Interstitial Al in BiIn3Te2 (I4/mmm) was studied in r2SCAN+rVV10, where its binding energy of one added Al atom equals -0.96 eV, its voltage for one added Al atom equals -0.32 V, its volume that one added Al atom takes up equals 31.1 Å³ and its change of the cell's net moment with one Al atom added equals 0.00 μB.
Within r²SCAN, YAuBi (F-43m) is found to have a formation energy of -0.70 eV per atom.
Within r²SCAN, the (110) surface of wolframite-type MnMoO4 (P2/c) is found to have a surface energy of 0.67 J/m².
Within r2SCAN+rVV10, SnAu₂Se₃(021) surface (No. 9) (remark: may be polar) is found to have a surface energy of 0.38 J/m².
Y₆C₂N (No. 12) was studied in LDA, where its formation energy equals -0.67 eV per atom.
Ru₂Hg₂O₇ (No. 227) was studied in r²SCAN, where its density equals 8.89 g/cm³, its energy above competing phases equals -59 meV/atom and its cohesive energy equals 3.90 eV/atom.
Within PBE0, CaPdF4 (I4/mcm) is found to have a calculated least direct gap of 4.29 eV, a density of 4.52 g/cm³ and an energy above competing phases of -8 meV/atom. In experiments on it, the density is 4.58 g/cm³ (KBrF4 type, X-ray).
CdAg₂GeSe₂S₂ (No. 5) was studied in r2SCAN+rVV10, where its volume equals 24.1 Å³ per atom.
Ir replacing Cu in GaIn₂Cu₃Se₆ (No. 5) was studied in the study of a defect (r2SCAN, against HSE06's band edges), where its defect's formation energy in mid-gap, under the growth that favours it equals 2.22 eV.
AgAsO₂ (No. 61) was studied in HSE06, where its formation energy equals -0.80 eV per atom.
Within r²SCAN, Pd13Hg3 (I4/mmm) is found to have a shear modulus of 44 GPa and a Young's modulus of 122 GPa.
Within a hydrogen-like model (on r2SCAN's band mass), Al at an interstitial site in Be₂Si₂AsP₃ (No. 5) (remark: a hydrogen-like estimate) is found to have a defect's donor level, below the conduction-band bottom of 0.05 eV.
Within r²SCAN, RuFeEr (No. 74) (remark: 4f moments left out) is found to have a largest atomic moment of 2.80 μB, a magnetisation of 0.63 T, a size of the spin polarisation at Fermi level of 5 % and a lead of parallel spins over the best other order of 16 meV per magnetic atom.
Os₂ZrHf (No. 225) was studied in r2SCAN+rVV10, where its shear modulus equals 124 GPa and its Young's modulus equals 315 GPa.
Cd₃HgTe₄ (No. 121) was studied in HSE06, where its calculated least direct gap equals 1.14 eV and its calculated band gap with spin-orbit coupling equals 0.84 eV. Measurements on Cd0.75Hg0.25Te (alloy, F-43m) find an optical gap of 1.03 eV (film, electrodeposited, annealed at 300 C, optical absorption).
Within r²SCAN, Pt₂Li (No. 227) (no spin) is found to have a formation energy of -0.47 eV per atom.
HfCa₆O₈(311) surface (No. 225) was studied in r²SCAN, where its surface energy equals 1.45 J/m².
Within r2SCAN+rVV10, Cu₃CoLa₄ (No. 6) is found to have a shear modulus of 12 GPa and a Young's modulus of 34 GPa.
BiF4 (I41/amd) was studied in r²SCAN, where its bulk modulus equals 54 GPa.
Within HSE06, CdMgSi₂As₄ (No. 82) is found to have a calculated band gap of 1.89 eV.
The (10-12) surface of SrAuAs (P63/mmc) was studied in r²SCAN, where its surface energy equals 0.70 J/m².
Within PBEsol, layered hexagonal MoMgN₂(101̄0) surface is found to have a surface energy of 2.72 J/m².
Within r2SCAN+rVV10, Ge₂Te₃ (No. 163) is found to have a shear modulus of 9 GPa and a Young's modulus of 24 GPa.
Sn₂Hf₅ (No. 164) was studied in r²SCAN, where its volume equals 21.5 Å³ per atom.
Within r2SCAN+rVV10, anosovite-type tritantalum pentanitride is found to have a formation energy of -1.32 eV per atom. Experiment gives Ta3N5 (Cmcm) a formation enthalpy of -849.8 kJ/mol, or -1.101 eV/atom (powder, high-temperature oxide melt drop solution calorimetry).
Within r²SCAN, SnMgAg₂Te₄(001) surface (No. 121) is found to have an ionization potential of 5.25 eV.
RbK2TbV2O8 (P-3m1) was studied in G0W0 from r2SCAN (remark: 4f levels left out), where its calculated band gap by G0W0 equals 6.02 eV.
BiY₆S₃ (No. 11) was studied in r2SCANh, where its calculated band gap equals 0.00 eV.
pseudowollastonite-type strontium metasilicate(110) surface was studied in r²SCAN, where its surface energy equals 0.86 J/m².
Within r²SCAN, Ca27CrO9(O2)22 (I4mm) is found to have a density of 3.22 g/cm³, an energy above competing phases of 155 meV/atom and a cohesive energy of 4.71 eV/atom.
Mo₃Li₂S₄(011) surface (No. 1) was studied in r²SCAN, where its surface energy equals 0.66 J/m².
Zn₇ReO₁₆ (No. 1) was studied in r²SCAN, where its volume equals 12.3 Å³ per atom.